DFT results

Bi2GeO5 (space group Cmc21), +3% biaxial strain in the (001) plane, other dimensions held
functional: DFT-LDA
theoretical smallest direct gap: 2.435 eV
experiment: Bi2GeO5 (orthorhombic, Cmc21): optical gap = 3.35 eV (powder, nanostructure, from absorption edge near 370 nm, nanosheet microflowers, UV-vis diffuse reflectance)

Li₃SbS₃ (lithium thioantimonite) (space group #148), +2% biaxial strain in the (0001) plane, other dimensions held
functional: GGA-PBEsol
theoretical smallest direct gap: 2.068 eV

VSn₂Al₃Ca₃O₁₄ (space group #150)
functional: r2SCAN0
theoretical smallest direct gap: 4.365 eV

Na₂I₃Br (space group #12)
functional: DD-RSH-CAM
theoretical smallest direct gap: 3.487 eV

C6H10Br2HgN2S4 (space group P-1), at 3 GPa
functional: HSE06+D3
theoretical smallest direct gap: 3.986 eV

Zn₂Cd₅Se₇ (space group #160), +0.5% biaxial strain in the (0001) plane
functional: GGA-PBEsol
theoretical smallest direct gap: 0.518 eV

LaNbO4 (space group I41/amd)
functional: GGA-PBEsol
theoretical smallest direct gap: 4.275 eV
experiment: LaNbO4 (monoclinic fergusonite, C2/c): band gap = 4.35 eV (powder, UV-vis diffuse reflectance)

Tl2O2ClBr (space group Pmm2)
functional: HSE06+D3
theoretical smallest direct gap: 1.936 eV

Ru₂As₂TeSe (space group #2), at 4 GPa
functional: HSE06 hybrid DFT
theoretical smallest direct gap: 1.689 eV

C₂H₆N₁₀O₂ (space group #2), -1% biaxial strain in the (001) plane
functional: HSE06+D3
theoretical smallest direct gap: 4.710 eV
strain energy per atom: 0.698 meV/atom
average in-plane stress (σ_xx + σ_yy)/2 (tensile > 0): -0.629 GPa

W₄Se₅Te₃ (space group #156)
functional: r2SCAN+D3(BJ)
remark: doubtful: the gap is so narrow that the bands may be crossed or inverted
theoretical smallest direct gap: 0.473 eV

MgS (magnesium sulfide) (space group #136)
functional: DD-r2SCANH
theoretical smallest direct gap: 5.577 eV

N-niobium pentoxide, +1.5% biaxial strain in the (100) plane
functional: HSE06 hybrid DFT
theoretical smallest direct gap: 3.530 eV
directional harmonic mean hole mass ⟨1/m_h*⟩⁻¹: 9.110 m_0
strain energy per atom: 5.292 meV/atom
average in-plane stress (σ_xx + σ_yy)/2 (tensile > 0): 4.023 GPa
experiment: unstrained Nb2O5 (orthorhombic, Pbam): band gap = 3.5 eV

Mg2Zn3Se5 (space group Imm2)
functional: evGW0@PBEsol
theoretical smallest direct gap: 3.019 eV

NbCuO₃ (space group #12), +1% uniaxial strain along [001]
functional: HSE06 hybrid DFT
theoretical smallest direct gap: 2.295 eV
experiment: unstrained NbCuO3 (C2/m): smallest direct gap = 2.09 eV (powder, diffuse reflectance)

Al₆NP₄As (space group #156)
functional: HSE06 hybrid DFT
theoretical smallest direct gap: 1.059 eV
optical transition energy (median): 5.980 eV